crystal & space group & system & method & result & measured \\
\hline
Zr3PdZn2 & P4mm & - & PBEsol+SOC & density of states N(E) averaged over approximately EF ± 0.2 eV 0.735 states/eV per atom & - \\
chalcopyrite MgGeP2 & - & - & r²SCAN & calculated band gap 1.74 eV & MgGeP2 (sphalerite, F-43m): band gap 2.0 eV \\
Zr5Co4Cu & P4/mmm & - & r²SCAN & lowest optical-branch frequency at the BZ center (negative for an imaginary mode) 36.98 1/cm & - \\
BaPtZn2Ga & I4mm & - & GGA-PBEsol & lowest optical-branch frequency at the BZ center (negative for an imaginary mode) 57.35 1/cm & - \\
Ge2SiN4 & Imma & -1.5% biaxial strain in the (001) plane & r²SCAN & distance from silicon to the furthest atom in its first coordination sphere 1.902 Å; strain along the (001) plane normal 1.219 % & - \\
HfSi2GeO8 & Cmm2 & - & GW (G0W0 from r2SCAN) & calculated minimum direct energy gap 5.301 eV & - \\
Cd2Be3S3Se2 & R3m & - & PET-MAD-S 1.6 (machine-learned potential) & mean atomic volume 19.5 A^3/atom & - \\
CdZnTe2 & I-42d & - & r²SCAN & mean atomic volume 31.7 A^3/atom & - \\
Hf2N & P-3m1 & - & optPBE-vdW & density of states N(E) averaged over approximately EF ± 0.2 eV 0.789 states/eV per atom; mean Fermi velocity ⟨vF⟩ 3.079 10⁵ m/s & - \\
Hf4PtCu & P4/mmm & - & GGA-PBEsol & lowest optical-branch frequency at the BZ center (negative for an imaginary mode) 61.01 1/cm & - \\
CuInSSe & I212121 & -1.5% uniaxial deformation along [001] & B3PW91 & calculated minimum direct energy gap 1.282 eV; energy difference ΔE with respect to the unstrained lattice 0.766 meV/atom; uniaxial stress σ (positive in tension) -0.610 GPa & unstrained CuInSSe (alloy, I-42d): band gap 1.2 eV \\
SrYRu2Si2 & P4mm & - & BEEF-vdW & E_form -0.64 eV/atom & - \\
CuSn4 & Ccce & - & HSE & density of states N(E) averaged over approximately EF ± 0.4 eV 0.379 states/eV per atom; maximum zone-centre vibrational frequency of the computational cell 153.6 1/cm & - \\
BaPbW2O8 & I-4m2 & - & PET-OMAD-S (machine-learned potential) & GH 9.42 GPa; polycrystalline Young's modulus (Hill) 26.83 GPa; C11 98.63 GPa; C12 25.70 GPa; C13 39.57 GPa; C33 131.0 GPa & - \\
Co3IrSb4Te4 & R3 & - & GGA-PBEsol & compression modulus 117 GPa & - \\
Li2O & P42/mnm & -0.75% uniaxial strain along [100] & HSE & calculated band gap 5.20 eV & unstrained Li2O (Fm-3m): optical gap 6.6 eV (optical absorption) \\